NaCdSb (Pnma, orthorhombic), temperature: 600 by PET-OMAD, anharmonic (SCPH), on a structure that the potential relaxed and DFT didn't => MLIP-based SCPH lowest static phonon frequency of the superlattice at 600 K 23 1/cm, lowest cell-doubling ω$_{static}$ (SCPH, 600 K, MLIP) 23 1/cm, static frequency of the lowest Γ-point optical phonon at 600 K from SCPH with a machine-learned potential 37 1/cm, SCPH anharmonicity score at 600 K computed with a machine-learned interatomic potential 0.43, SCPH atomic volume at 600 K using a machine learning interatomic potential 27.47 Å³/atom, F$_{vib}$(600 K, SCPH, MLIP) -232.4 meV per atom
LiBaSb (P$\bar{6}$m2, hexagonal) by hybrid DFT (HSE06) => theoretical min. direct gap 1.36 eV
KNb3O7 (I-4m2), wavelength: 633, thickness: 200 by DFT-PBEsol => smallest eigenvalue of the plasma frequency tensor 0.64 eV, ratio of the second-largest to the largest principal plasma energy 1, energy width ΔE of the transparent range above the lowest plasmon resonance 1.02 eV, optical reflectivity at a wavelength of 633 nm 27 %, −Re(ε)/Im(ε) at a wavelength of 633 nm 0.83, lightness L* 43
Pb$_3$SnSe$_3$Br$_2$ (P3m1, trigonal) by r2SCAN+rVV10 => total magnetic moment per atom 0.00 μ_B/atom
LaYO$_2$Se (P3m1, trigonal) by r2SCAN, for one domain at 0 K => absolute value of the piezoelectric charge constant d$_{33}$ along the c axis 1.1 pC/N
HoBO3 (C2/c) by DFT (r2SCAN) => formation energy per atom -3.41 eV atom⁻¹
LiSc(SO$_4$)$_2$ (R3, rhombohedral) by r2SCAN+rVV10 (remark: without LO-TO splitting) => highest-frequency Γ mode without LO–TO splitting 1350 1/cm
magnesium molybdate (MgMoO$_4$) (P$\bar{4}$3m, cubic) by DFT (r2SCAN) => theoretical min. direct gap 4.45 eV [observed: MgMoO4 (C2/m): band gap 4.97 eV (single crystal, optical absorption edge)]